{"compound": "GaAl₂P₃", "space_group": "I4̄m2, No. 119", "method": "GGA-PBE", "mean atomic volume [Å³ per atom]": 20.9}
{"compound": "cubic BAs", "space_group": "F-43m", "method": "GLLB-SC", "hole effective mass (harmonic mean over directions) [m₀]": 0.231}
{"compound": "tetragonal lanthanum dicarbide", "space_group": "I4/mmm, No. 139", "system": "-1.2% biaxial strain in the (001) plane", "method": "GGA-PBEsol", "near-Fermi-level density of states (DOS, window half-width ≈ 0.2 eV) [states/eV per atom]": 0.330, "⟨v_F⟩ [10⁵ m/s]": 7.465, "orientationally averaged unscreened plasma frequency [eV]": 5.867, "intraband plasma frequency ω_p (E ∥ ab) [eV]": 5.510, "intraband plasma frequency ω_p (E ∥ c) [eV]": 6.524, "ρ × λ (directional average) [10⁻¹⁶ Ω m²]": 12.00}
{"compound": "rock-salt hafnium carbide", "space_group": "Fm3̄m, No. 225", "method": "r²SCAN", "near-Fermi-level density of states (DOS, window half-width ≈ 0.2 eV) [states/eV per atom]": 0.120, "orientationally averaged unscreened plasma frequency [eV]": 3.672, "ρ × λ (directional average) [10⁻¹⁶ Ω m²]": 27.96}
{"compound": "K₂HF", "space_group": "P4/mmm, No. 123", "method": "PET-OMAD-S (machine-learned potential)", "mean atomic volume [Å³ per atom]": 19.9}
{"compound": "TiMoCu₂", "space_group": "P6̄m2, No. 187", "method": "WC", "near-Fermi-level density of states (DOS, window half-width ≈ 0.2 eV) [states/eV per atom]": 0.939}
{"compound": "B₂NP", "space_group": "P3m1, No. 156", "system": "+2.4% uniaxial strain along [1-100]", "method": "GGA-PBEsol", "bulk modulus [GPa]": 207}
{"compound": "AuCu2In", "space_group": "P-3m1", "method": "GGA-PBEsol", "remark": "doubtful", "near-Fermi-level density of states (DOS, window half-width ≈ 0.2 eV) [states/eV per atom]": 0.377, "⟨v_F⟩ [10⁵ m/s]": 7.298}
{"compound": "Ni₃Si (trinickel silicide)", "space_group": "Pm3̄m, No. 221", "system": "-1.6% uniaxial strain along [111]", "method": "GGA-PBEsol", "remark": "without LO-TO splitting", "ω_max(Γ) [1/cm]": 346}
{"compound": "delafossite ScCuO₂", "space_group": "R3̄m, No. 166", "experiment": "volume = 12.75 Å³/atom (diffraction)", "method": "DFT-LDA", "mean atomic volume [Å³ per atom]": 12.2}
{"compound": "zinc-blende InP", "space_group": "F-43m", "system": "-2.25% uniaxial strain along [001]", "experiment": "unstrained InP (F-43m): band gap = 1.35 eV (300 K)", "method": "PBE0@PBE", "computed band gap [eV]": 1.92}
{"compound": "AuIn₂", "space_group": "Fm3̄m, No. 225", "system": "+3% biaxial strain in the (111) plane", "experiment": "unstrained AuIn2 (Fm-3m): volume = 22.91 Å³/atom (diffraction)", "method": "PET-MAD-S 1.6 (machine-learned potential)", "mean atomic volume [Å³ per atom]": 24.3}
{"compound": "Pt (platinum)", "space_group": "Fm3̄m, No. 225", "system": "+1.5% uniaxial strain along [110]", "experiment": "unstrained Pt (Fm-3m): volume = 15.09 Å³/atom (diffraction)", "method": "r²SCAN", "mean atomic volume [Å³ per atom]": 15.3}
{"compound": "Ga₂AlP₂As", "space_group": "I4̄m2, No. 119", "method": "r²SCAN", "hole effective mass (harmonic mean over directions) [m₀]": 0.250}
{"compound": "matlockite-type BaFI", "space_group": "P4/nmm, No. 129", "experiment": "C44 = 19.2 GPa (sound velocities)", "method": "PET-OMAD-S (machine-learned potential)", "elastic tensor component C44 [GPa]": 17.96, "Poisson's ratio ν_H in the Hill approximation": 0.307, "longitudinal wave speed c_L in a polycrystal [km/s]": 2.888, "transverse wave speed c_T in a polycrystalline solid [km/s]": 1.524, "Debye temperature from elastic wave velocities [K]": 167.1}
{"compound": "fluorite-type tin dioxide", "method": "GGA-PBE", "near-Fermi-level density of states (DOS, window half-width ≈ 0.2 eV) [states/eV per atom]": 0.010, "energy relative to the rutile phase [meV per atom]": 258.5}
{"compound": "bcc sodium", "system": "+1% biaxial strain in the (110) plane", "experiment": "unstrained Na (Im-3m): density = 970 kg/m³ (at STP)", "method": "GGA-PBEsol", "density [g/cm^3]": 1.043, "ε_zz (z normal to the (110) plane) [%]": -1.223}
{"compound": "BaZn₂Si₂", "space_group": "I4/mmm, No. 139", "method": "DFT-LDA", "mean atomic volume [Å³ per atom]": 19.2}
{"compound": "Li₂O (lithium oxide)", "space_group": "Fm3̄m, No. 225", "method": "r²SCAN", "electron effective mass m* [m₀]": 0.52}
{"compound": "ZnTeO₄", "space_group": "P2/c, No. 13", "method": "GGA-PBEsol", "lowest Γ-point phonon frequency excluding acoustic modes (imaginary reported as negative) [1/cm]": 113.4}
{"compound": "Mo₂AsB", "space_group": "P6̄m2, No. 187", "system": "on the lattice of Mo2AsP", "method": "GGA-PBEsol", "ab-plane ρ × λ [10⁻¹⁶ Ω m²]": 14.48, "product of resistivity and electron mean free path along the c direction [10⁻¹⁶ Ω m²]": 15.96}
{"compound": "Al₂PAs", "space_group": "R3̄m, No. 166", "method": "GFN1-xTB (tight binding)", "Hill shear modulus [GPa]": 38.40, "VRH-averaged elastic modulus E [GPa]": 100.6, "elastic tensor component C11 [GPa]": 139.3, "elastic tensor component C12 [GPa]": 59.99, "elastic tensor component C13 [GPa]": 68.11, "elastic tensor component C33 [GPa]": 121.0}
{"compound": "Mg₃NF₃", "space_group": "Pm3̄m, No. 221", "system": "+1.2% biaxial strain in the (111) plane", "method": "DFT-LDA", "energy relative to the unstrained structure [meV per atom]": 2.353, "⟨σ_∥⟩ (tension positive) [GPa]": 3.209}
{"compound": "Cd2SSe", "space_group": "P-4m2", "system": "-0.8% biaxial strain in the (001) plane", "method": "Stillinger-Weber (force field)", "energy relative to the unstrained structure [meV per atom]": 1.120, "⟨σ_∥⟩ (tension positive) [GPa]": -0.864}
{"compound": "RuNbN2", "space_group": "P-6m2", "method": "GGA-PBEsol", "density [g/cm^3]": 8.952, "avg. NN distance r_NN [angstrom]": 2.166, "lattice parameter a [angstrom]": 2.918, "lattice parameter c [angstrom]": 5.584, "⟨d⟩ from the Ru site to its 6 NNs [angstrom]": 2.234}
{"compound": "GaBAsSb", "space_group": "R3m, No. 160", "system": "+2.4% biaxial strain in the (0001) plane, other dimensions held", "method": "HSE06@PBE", "computed band gap [eV]": 1.21}
{"compound": "defect chalcopyrite zinc thiogallate", "space_group": "I4̄, No. 82", "method": "GGA-PBEsol", "hole effective mass (harmonic mean over directions) [m₀]": 0.435, "Hill shear modulus [GPa]": 30.56, "VRH-averaged elastic modulus E [GPa]": 75.73, "elastic tensor component C11 [GPa]": 70.99, "elastic tensor component C12 [GPa]": 33.79}
{"compound": "K3AuO", "space_group": "Pm-3m", "experiment": "volume = 28.78 Å³/atom (diffraction)", "method": "GGA-PBE", "mean atomic volume [Å³ per atom]": 30.3}
{"compound": "Cu₃Au", "space_group": "Fm3̄m, No. 225", "experiment": "Cu3Au (Pm-3m): volume = 13.08 Å³/atom (diffraction)", "method": "GGA-PBE", "mean atomic volume [Å³ per atom]": 13.6}
{"compound": "HfTaNb₂C₄", "space_group": "I4̄m2, No. 119", "method": "PET-OMAD-S (machine-learned potential)", "bulk modulus [GPa]": 273}
{"compound": "VMoN₂", "space_group": "P6̄m2, No. 187", "method": "r²SCAN", "ΔE_f [eV/atom]": -0.86}
{"compound": "SrGaSiH", "space_group": "P3m1", "method": "GGA-PBEsol", "ΔE_f [eV/atom]": -0.47}